Crystal	Space group	Case	Method	Remark	Highest optical phonon frequency at Γ [cm⁻¹]	observed
ordered Cd₀.₂Zn₀.₈O	Imm2	-	MACE-MPA-0 (machine-learned potential)	without LO-TO splitting	511	-
InSc5N6	R32	-	GGA-PBE	without LO-TO splitting	613	-
CoNi₂Cu₂	R3̄m	-	PET-OMat-S (machine-learned potential)	without LO-TO splitting	283	-
BiSbSe₃	R3m	-	PBEsol+D3	without LO-TO splitting	200	-
ZrMoMn2Ru4	R-3m	-	PET-OMat-S (machine-learned potential)	without LO-TO splitting	225	-
Au₂Pb	Fd3̄m	under biaxial strain of -1.6% in the (001) plane	EAM (force field)	without LO-TO splitting	132	-
TaV₃O₈	Cmmm	-	PET-OMat-S (machine-learned potential)	without LO-TO splitting	817	-
cubic indium(III) nitride	-	under biaxial strain of -1% in the (001) plane	GFN1-xTB (tight binding)	without LO-TO splitting	429	InN (F-43m): highest zone-centre phonon = 457 cm⁻¹ (film, Raman scattering)